Simulation summary

Compound, Symmetry, Case, Functional, Remark, Cell volume per atom [Å^3/atom], measured
PNO, I212121, -, hybrid DFT (HSE06), -, 12.7, -
Ti2PtRhCu2Al2, P-4m2, -, SG4, -, 13.9, -
CuInTe2, R3m, -, PBEsol+D3(BJ), -, 28.4, CuInTe2 (I-42d): volume 29.33 Å³/atom (diffraction)
Ag3PS4, "I-42m, tetragonal", -, PET-OMAD-S (machine-learned potential), -, 20.8, Ag3PS4 (Pmn21): volume 21.32 Å³/atom (diffraction)
Ni2Y2CSi2, "C2/m, monoclinic", at 1.5 GPa, HISS, -, 15.1, -
AlGaAs2, "P2_1/m, monoclinic", -, DFT-PBEsol, -, 23.3, -
CuAuRb2Te2, "C2/m, monoclinic", -, DFT-PBEsol, -, 37.9, -
Pd3AlGa2O6, C2/m, -, hybrid DFT (HSE06), -, 10.9, -
Ru2YLaGe2Si4, "Amm2, orthorhombic", -, SevenNet-l3i5 (machine-learned potential), -, 18.5, -
SiC, "Cmmm, orthorhombic", at 6 GPa, rev-vdW-DF2, -, 13.8, SiC (R3m) at ambient pressure: volume 10.33 Å³/atom (diffraction)
PtPdNa4H4, "Cmmm, orthorhombic", -, DFT-PBEsol, -, 14.0, -
stannite Cu2CdSiTe4, I-42m, -, N12, -, 27.5, -
AlW2C, "P6_3/mmc, hexagonal", -2.25% biaxial strain in the (10-10) plane, DFT-PBEsol, -, 12.7, -
Li3As, "P6_3/mmc, hexagonal", -, BEEF-vdW, -, 15.9, volume 16.27 Å³/atom (diffraction)
CuCaBa, "P4/nmm, tetragonal", -, PET-OMAD-S (machine-learned potential), -, 31.8, -
B4AsP3, "Cm, monoclinic", -, DFT (r2SCAN), -, 12.1, -
AuSb, P63/mmc, -, OFR2, -, 23.2, -
Mg3Sc3Cu2, P-62m, -, hybrid DFT (HSE06), -, 20.5, -
BaCu4As2, Cmmm, +1.2% biaxial strain in the (100) plane, DFT (r2SCAN), -, 18.8, unstrained BaCu4As2 (R-3m): volume 18.09 Å³/atom (diffraction)
Ag2Y2Se3S, "Cm, monoclinic", at 8 GPa, MACE-MPA-0 (machine-learned potential), -, 22.3, -
AgW2Ta2, "I4/mmm, tetragonal", -, MACE-MPA-0 (machine-learned potential), doubtful: it relaxed to a cell whose proportions differ from the given one's by over 8%, 17.7, -
FeInB2O6, "R-3, rhombohedral", +2% uniaxial strain along [11-20], DFT (r2SCAN), not the ground state, 9.8, -
CuRb3I2, "Immm, orthorhombic", +1% biaxial strain in the (001) plane, r2SCAN+D3(BJ)-ATM, -, 48.1, -
Cu2GeS3, "P31m, trigonal", -, DFT (r2SCAN), -, 18.5, -